Computed values

crystal & space group & system & theory & remark & result & measured \\
\hline
Pd6SiGe2 & P3 & +2.4% biaxial strain in the (0001) plane, other dimensions held & PBE & - & mean distance to the nearest neighbour 2.569 Å; shortest distance from Pd to its first shell of neighbours 2.500 Å; longest distance from Pd to its first shell of neighbours 3.535 Å & - \\
Ag2MgGeS4 & Aem2 & - & PBEsol & - & energy relative to the I-4 order 9.853 meV/atom & - \\
ScAu$_2$FeO$_4$ & P$\bar{3}$m1 & - & PBE & not the ground state & volume 13 Å³ per atom & - \\
GeSe & - & sheet, -1% uniaxial strain in its plane, at right angles to a shortest lattice vector & HSE06 & - & electron affinity 3.2 eV & - \\
trigonal Mo₃ReS₅Se₃ & P3m1 & - & r2SCAN+D3(BJ) & - & density of states within about 0.4 eV of the Fermi level 0.274 states/eV per atom & - \\
K$_2$BaMgP$_2$O$_8$ & P$\bar{3}$m1 & (0001) biaxial strain, ε = -0.5% & r2SCAN & - & lattice constant a 5.398 Å; lattice constant c 7.234 Å; density 3.909 g/cm³; mean distance to the nearest neighbour 1.827 Å; shortest distance from Mg to its first shell of neighbours 2.101 Å; longest distance from Mg to its first shell of neighbours 2.101 Å & - \\
Mo$_2$SSe$_3$ & P$\bar{3}$m1 & - & GFN1-xTB (tight binding) & doubtful: it relaxed to a cell whose proportions differ from the given one's by over 8% & calculated smallest direct gap 0.441 eV & - \\
Ru$_4$PdNi$_3$Si$_4$ & Pm & ε_[010] = +1%, uniaxial & r2SCAN & - & lattice constant a 5.216 Å; lattice constant b 3.970 Å; lattice constant c 7.222 Å; density 8.904 g/cm³; mean distance to the nearest neighbour 2.363 Å; shortest distance from Ru to its first shell of neighbours 2.319 Å & - \\
SrLa$_2$Sn$_3$O$_9$ & P$\bar{3}$m1 & at a pressure of 2.5 GPa & PBEsol & - & change in volume -2.452 % & - \\
CdI2-type iron diiodide & - & - & rev-vdW-DF2 & - & formation energy -0.4 eV per atom & formation enthalpy -27 kcal/mol (298 K) \\
yttrium(III) phosphide & Fm$\bar{3}$m & - & LDA & - & density of states within about 0.2 eV of the Fermi level 0.116 states/eV per atom & - \\
ScBi$_2$AlO$_6$ & R3 & - & MACE-MPA-0 (machine-learned potential) & - & formation energy -2.3 eV per atom & - \\
Pd$_6$Si$_2$Ge & P3 & - & PBEsol & - & density 9.980 g/cm³; mean distance to the nearest neighbour 2.467 Å; lattice constant a 6.531 Å; lattice constant c 6.912 Å & - \\
hexagonal boron nitride & - & - & r2SCAN+rVV10 & - & calculated smallest direct gap 4.163 eV & BN (hexagonal layered, P63/mmc): smallest direct gap 6.36 eV (film, 300 K, photocurrent excitation spectroscopy) \\
Cd$_2$Bi & P6/mmm & fixed In$_2$Bi cell & RPBE+SOC & doubtful & density of states within about 0.2 eV of the Fermi level 0.588 states/eV per atom & - \\
PbCdSe$_2$ & R$\bar{3}$m & - & PBEsol & - & volume 25 Å³ per atom & - \\
Ag$_3$SnP$_7$ & P2$_1$/m & (001) biaxial strain, ε = +2% & PBEsol & - & electron effective mass 0.36 electron masses & - \\
Ti4ZnSnN2 & P-6m2 & - & PET-OMAD-S (machine-learned potential) & - & formation energy -1.2 eV per atom & - \\
Mn$_2$PtPd & Pmmm & ε_[100] = +2.4%, uniaxial & PBEsol & - & lattice constant a 2.822 Å; lattice constant b 3.600 Å; lattice constant c 5.541 Å; density 12.14 g/cm³; mean distance to the nearest neighbour 2.672 Å; shortest distance from Pt to its first shell of neighbours 2.669 Å & - \\
KNbO3 & Amm2 & - & PBE & without LO-TO splitting & highest zone-center phonon 605 cm⁻¹ & highest zone-centre phonon 600 cm⁻¹ (orthorhombic perovskite, ceramic, 300 K, Raman) \\
AuTeI & P2$_1$/c & (010) biaxial strain, ε = +1.5% & PBE+D3(BJ) & - & calculated smallest direct gap 1.003 eV & unstrained AuTeI (P21/c): optical gap 0.9 eV (approximate value, spectral reflectance) \\
Ga$_2$TeSe & P3m1 & at a pressure of 4 GPa & r2SCAN+D3(BJ) & - & volume 25 Å³ per atom & - \\
Sc2AlN3 & I-4m2 & - & PBEsol & - & density 3.402 g/cm³; mean distance to the nearest neighbour 2.012 Å; lattice constant a 3.312 Å; lattice constant c 14.14 Å; mean distance from the Sc site to its 4 nearest neighbours 2.081 Å & - \\
Pb$_4$C$_3$Ge & Amm2 & - & WC & doubtful: it includes the strain energy of another functional's geometry & formation energy 1.3 eV per atom & - \\